We ran DFT (r2SCAN) on Cu5RuO4 (space group C2/c) and found that its net magnetic moment μ is 0.00 μB/atom.
We ran DFT (r2SCAN) on TiGe3N5 (space group P63/mmc) and found that its net magnetic moment μ is 0.00 μB/atom.
When As2 Mn3 (space group P-3m1, no. 164) is calculated with DFT (r2SCAN), the net magnetic moment μ is 0.00 μB/atom. When As2 Mn3 (C2/m) is measured, the saturation moment per atom is 0.1938 μB (magnetometry).
When As4 Be3 Se1 (space group P-4m2, no. 115) is calculated with DFT (r2SCAN), the net magnetic moment μ is 0.00 μB/atom.
We ran DFT (r2SCAN) on C2 Mo2 Ta1 (space group Pnma, no. 62) and found that its net magnetic moment μ is 0.00 μB/atom.
We ran r2SCAN+U on Ag1 O5 V2 (space group Pna2_1, no. 33) (remark: the magnetic order is undecided) and found that its net magnetic moment μ is 0.12 μB/atom.
We ran DFT (r2SCAN) on NaBaAlWO6 (space group P1) and found that its net magnetic moment μ is 0.00 μB/atom.
We ran r2SCAN+rVV10 on Ge1 S7 V2 (space group P1, no. 1) (remark: the magnetic order is undecided) and found that its net magnetic moment μ is 0.20 μB/atom.
When Ag1 O5 Ti1 V1 (space group P2_1/c, no. 14) is calculated with DFT (r2SCAN), the net magnetic moment μ is 0.00 μB/atom.
When V3Si2O8 (space group Pc) is calculated with r2SCAN+U, the net magnetic moment μ is 0.00 μB/atom.
When Ag1 Ga2 Pd1 (space group Amm2, no. 38) is calculated with DFT (r2SCAN), the net magnetic moment μ is 0.00 μB/atom.
When B8 Hf5 Mg3 (space group P-3m1, no. 164) is calculated with DFT (r2SCAN), the net magnetic moment μ is 0.00 μB/atom.
We ran r2SCAN+rVV10 on Co1 F1 P1 Zn1 (space group Cmc2_1, no. 36) (remark: the magnetic order is undecided) and found that its net magnetic moment μ is 0.05 μB/atom.
We ran DFT (r2SCAN) on Hf1 Sn3 Ta2 (space group Cmmm, no. 65) and found that its net magnetic moment μ is 0.00 μB/atom.
When C3 Fe4 Mn1 (space group Cmcm, no. 63) is calculated with DFT (r2SCAN), the net magnetic moment μ is 0.00 μB/atom.
When Mn3 Nb1 Si1 Zr1 (space group P-3m1, no. 164) is calculated with DFT (r2SCAN), the net magnetic moment μ is 0.30 μB/atom.
When Fe10 Ni2 O21 Se2 (space group R-3c, no. 167) is calculated with r2SCAN+U+rVV10, the net magnetic moment μ is 0.00 μB/atom.
We ran r2SCAN+rVV10 on Au2 O3 S1 Se3 (space group P-1, no. 2) and found that its net magnetic moment μ is 0.00 μB/atom.
When Ir1 S4 Sn1 (space group Pnma, no. 62) is calculated with r2SCAN+rVV10, the net magnetic moment μ is 0.00 μB/atom.
When Au1 Co3 O6 (space group C2/m, no. 12) is calculated with hybrid DFT (HSE06), the net magnetic moment μ is 0.00 μB/atom.
When In2 Sb4 Sn1 Zn1 (space group I-4, no. 82) is calculated with r2SCAN+rVV10, the net magnetic moment μ is 0.00 μB/atom.
We ran r2SCAN+U+rVV10 on Ni3Mo5Cl24 (space group P-31m) (remark: the magnetic order is undecided) and found that its net magnetic moment μ is 0.38 μB/atom.
When Sc29Ta8Ag43 (space group I-42m) is calculated with DFT (r2SCAN), the net magnetic moment μ is 0.00 μB/atom.
When Cr3 Se4 (space group R-3, no. 148) is calculated with DFT (r2SCAN), the net magnetic moment μ is 0.00 μB/atom.
We ran DFT (r2SCAN) on Ca1 Co2 Cu3 Ge2 O12 (space group Pn-3, no. 201) and found that its net magnetic moment μ is 0.05 μB/atom.
We ran r2SCAN+U on Fe3 Ga1 In2 O9 (space group P6_3/mcm, no. 193) and found that its net magnetic moment μ is 0.00 μB/atom.
When N1 Sc3 Zr1 (space group P2_1/m, no. 11) is calculated with DFT (r2SCAN) (remark: the magnetic order is undecided), the net magnetic moment μ is 0.00 μB/atom.
When F2 O4 V3 (space group Pmn2_1, no. 31) is calculated with r2SCAN+U, the net magnetic moment μ is 0.56 μB/atom.
When Sb3 Sr3 V1 (space group Cmme, no. 67) is calculated with DFT (r2SCAN), the net magnetic moment μ is 0.00 μB/atom.
We ran r2SCAN+U on CoB2O4 (space group P1) (remark: the magnetic order is undecided) and found that its net magnetic moment μ is 0.00 μB/atom.
We ran DFT (r2SCAN) on Cu2RhTiO6 (space group R-3m) and found that its net magnetic moment μ is 0.00 μB/atom.
When anti-PbO-type CoSe is calculated with r2SCAN+rVV10, the net magnetic moment μ is 0.00 μB/atom.